DFT results

MgWTe2Cl2 (P3m1); r²SCAN+rVV10; volume 24.4 Å³/atom
tetragonal MgSrC4 (P42/nnm); DFT (r2SCAN); volume 21.2 Å³/atom
orthorhombic ZrHfAs2Br2 (Pmm2); r²SCAN+rVV10; volume 26.4 Å³/atom
tetragonal SiO2 (silica) (I-4); DFT (r2SCAN); volume 22.3 Å³/atom; vs lab value: SiO2 (P3221): volume = 12.56 Å³/atom (diffraction)
trigonal TiLaSbO6 (P312); DFT (PBE); volume 13.9 Å³/atom
LiMnSe2 (P-6m2); DFT (r2SCAN); volume 21.7 Å³/atom
cubic SnTe (tin telluride) (Pm-3m); r²SCAN+rVV10; volume 28.6 Å³/atom; vs lab value: SnTe (Fm-3m): volume = 31.11 Å³/atom (diffraction)
tetragonal BeNi2V (P4/mmm); DFT (r2SCAN); volume 10.1 Å³/atom